First-principles data

| Formula | Symmetry | Case | Method | Volume [Å³/atom] | lab value |
|---|---|---|---|---|---|
| CoCuAl | Imma | - | EAM (force field) | 13.7 | - |
| α-MoSi2 | I4/mmm | at 12 GPa | PET-OMAD-S (machine-learned potential) | 12.6 | MoSi2 (I4/mmm) at ambient pressure: volume 13.42 Å³/atom (diffraction) |
| ZrPdSe4 | P2/m | - | LDA | 21.3 | - |
| Ga | R-3m | - | PBEsol | 21.6 | Ga (Cmcm): volume 18.63 Å³/atom (220 K, diffraction) |
| CuAu-I GaAlAs2 | - | - | LDA | 22.3 | - |
| CrMnSb2 | P-3m1 | - | PBE | 20.1 | - |
| HfTi3O8 | P-42m | - | PBEsol | 9.9 | - |
| BaSb2 | P6/mmm | - | PW91 | 36.8 | BaSb2 (P21/m): volume 35.13 Å³/atom (diffraction) |
| zinc-blende SiGe | - | - | TPSS | 21.9 | - |
| SiC | P-6m2 | - | GFN1-xTB (tight binding) | 9.8 | SiC (R3m): volume 10.33 Å³/atom (diffraction) |
| MoSSe | P6_3mc | - | MACE-MPA-0+D3(BJ) (machine-learned potential) | 18.8 | - |
| wurtzite-derived magnesium germanium nitride | - | uniaxial strain ∥ [010]: +1% | PBEsol | 11.8 | - |